ordered TlI0.25Cl0.75 (No. 8) / HSE06 / calculated energy band gap 2.8 eV
ordered Al0.5Ga0.5As0.5Sb0.5 (No. 160) / LDA / calculated energy band gap 0.0 eV
zirconium tin hydride Zr3SnH (No. 221) / r2SCAN+SOC / calculated energy band gap 0.0 eV
GaNbO4 (gallium niobate) (No. 12) / B3LYP+SOC / calculated energy band gap 5.4 eV
Cd4SeO3 (No. 8) / HSE06 / calculated energy band gap 0.6 eV
NiAs-type nickel(II) sulfide / HSE06 / calculated energy band gap 0.0 eV; vs experimental value: band gap 0.15 eV (hexagonal NiAs-type, low-temperature phase, single crystal, optical reflectivity)
MoNi2Ga intermetallic (No. 123) / PBEsol / calculated energy band gap 0.0 eV
Sr3ZrAl2O9 (P-3m1) / HSE06 / calculated energy band gap 0.0 eV
rhombohedral lanthanum gallate (No. 167), at 10 GPa / r²SCAN / calculated energy band gap 4.9 eV; vs experimental value: LaGaO3 (Pnma) at ambient pressure: band gap 4.4 eV
Sn2GeS2Se4 (P3m1) / optB88-vdW (remark: doubtful: the gap is so narrow that the bands may be crossed or inverted) / calculated energy band gap 0.1 eV
SrClBr (No. 166) / HSE06 / calculated energy band gap 5.9 eV
rubidium potassium sulfide RbKS (No. 216) / r²SCAN / calculated energy band gap 2.5 eV
BaIrCuZn intermetallic (No. 160) / HSE06 / calculated energy band gap 0.0 eV
potassium gold telluride KAuTe2 (No. 127), on the lattice of KAuSe2 / M08-SO / calculated energy band gap 2.2 eV
zirconium gallium antimonide Zr2GaSb3 (No. 115), +1.2% shear strain between [100] and [001] / HSE06 / calculated energy band gap 0.0 eV
MgPb5SSe5 (No. 10), +4.5% biaxial strain in the (001) plane, other dimensions held / LDA / calculated energy band gap 0.2 eV